Calculated properties

| Crystal | Space group | Case | Method | Remark | Result | experiment |
|---|---|---|---|---|---|---|
| tetragonal PuRh2Si2 | I4/mmm, No. 139 | - | HSE06 | not the ground state; doubtful: the cells may be in different spin or electronic states, so their differences needn't come from the stated change | D(E) averaged from about 0.2 eV below to about 0.2 eV above E_F 0.339 states/eV per atom; near-E_F spin polarization 9.40 %; largest atomic spin magnetic moment 4.839 μB | - |
| orthorhombic Sr2ZnAsSb | Cmc21, No. 36 | - | PBEsol+D3 | - | calculated E_gap 0.37 eV | - |
| trigonal Li3AcBi2 | P-3m1, No. 164 | - | PBEsol | without LO-TO splitting | ω_max(Γ) 344 cm^-1 | - |
| tetragonal MnCuZn6 | P4/mmm, No. 123 | (001) in-plane biaxial strain of +2% | LDA | - | D(E) averaged from about 0.2 eV below to about 0.2 eV above E_F 0.340 states/eV per atom; near-E_F spin polarization -19.81 %; largest atomic spin magnetic moment 2.786 μB | - |
| rhombohedral BaPbPCl | R3m, No. 160 | - | r2SCANh | - | calculated E_gap 2.01 eV | - |
| cubic TaRuCoGa | F-43m, No. 216 | - | OFR2 | - | cell volume per atom 13.7 Å^3/atom | - |
| Y2Cr2B3 | C2/m | on the lattice of Y2Cr2C3 | HSEsol | - | calculated E_gap 0.00 eV | - |
| tetragonal MgNiAgIn | P-42m, No. 111 | - | MACE-MPA-0 (machine-learned potential) | - | single-crystal elastic constant C44 50.73 GPa; ν (Hill average) 0.356; longitudinal acoustic velocity (polycrystalline average) 4.001 km s⁻¹; transverse sound velocity v_t of the polycrystalline aggregate 1.889 km s⁻¹; Debye temperature (elastic) 246.1 K | - |
| PtNi8 | I4/mmm | no spin | HSE06 | - | D(E) averaged from about 0.4 eV below to about 0.4 eV above E_F 0.989 states/eV per atom | - |
| orthorhombic SO2 | Aea2, No. 41 | -2% strain applied along the [010] axis | G0W0+BSE | - | electron–hole binding energy of the lowest direct excitonic state 4.084 eV; energy of the first bright exciton 3.532 eV; n_BSE(589 nm) 1.522 | SO2 (Aea2): refractive index 1.48 (film, at 670 nm, 85 K, two-angle laser interferometry) |
| orthorhombic ordered PbMg0.5Zn0.5S2 | Pmm2, No. 25 | same cell size and shape as Pb2MgSnS4 | HSE06 | - | calculated minimum vertical band gap 1.613 eV | - |
| rhombohedral In7P2As3Sb2 | R3m, No. 160 | +1% strain applied along the [0001] axis | r2SCAN | - | strain energy E_s 0.839 meV per atom; axial stress under uniaxial loading (tensile positive) 0.923 GPa | - |